1. wurtzite-derived Mg2PN3, uniaxially strained by +0.75% along [001]: N12 computed direct gap Eg,dir 4.636 eV
2. stannite-type CuMn2InSe4 (I-42m), +1% uniaxial strain along [110], other dimensions held: DFT (r2SCAN) largest atomic spin magnetic moment 4.368 Bohr magnetons, E_strain 0.648 meV/atom, uniaxial stress (+ tensile, − compressive) 0.841 GPa
3. POCl3 (#31), under an applied pressure of 3 GPa: OFR2 50th-percentile optical transition energy 10.11 eV
4. InGa6As6Sb (R3m), at 6 GPa: DFT (LDA) volume 22 Å³/atom
5. CsScH2P2O8 (P21/c), +4.5% uniaxial strain along [100], other dimensions held: vdW-DF-C09 (remark: doubtful: the result may have an error that comes from the set-up or the analysis) effective mass of electrons 3.28 mₑ
6. SnNi3Pt4 (#139), ferromagnetic: HISS net magnetic moment μ 0.5 μB/atom
7. WPtTe4 (#166): PET-OMat-S (machine-learned potential) (remark: doubtful: it includes the strain energy of another functional's geometry) formation enthalpy -0.1 eV atom⁻¹
8. ZnHgCd2S4 (#1): Stillinger-Weber (force field) shear modulus (VRH average) 32.46 GPa, aggregate Young's modulus Y (VRH) 83.64 GPa, frequency of the highest optical mode at Γ in the computed cell 425.7 cm⁻¹, relative energy vs. the Pm ordering with 62% heteroatomic pairs 0.366 meV/atom, Poisson's ratio from the Hill-averaged bulk and shear moduli 0.288, longitudinal acoustic velocity (polycrystalline average) 4.476 km s⁻¹
9. ordered AlAs0.75Sb0.25 (#121): r2SCAN+rVV10 effective mass of electrons 0.23 mₑ
10. NbPbBaNaO6 (#216): hybrid DFT (HSE06) effective mass of electrons 0.29 mₑ
11. NiTi3S6 (#148), (0001) biaxial strain, ε = -0.8%: DFT (r2SCAN) unit cell dimension a 5.836 angstrom, c lattice constant 17.00 angstrom, mass density 3.921 g cm⁻³, average nearest-neighbor distance ⟨dNN⟩ 2.381 angstrom, shortest S–X distance (X in the first shell) 2.368 angstrom, distance from S to its farthest first-shell neighbor 2.448 angstrom [experimental value: unstrained NiTi3S6 (R-3): a = 5.88, c = 16.98 Å (diffraction)]
12. ZrSiC2 (#156): DFT (LDA) computed E_gap 0.3 eV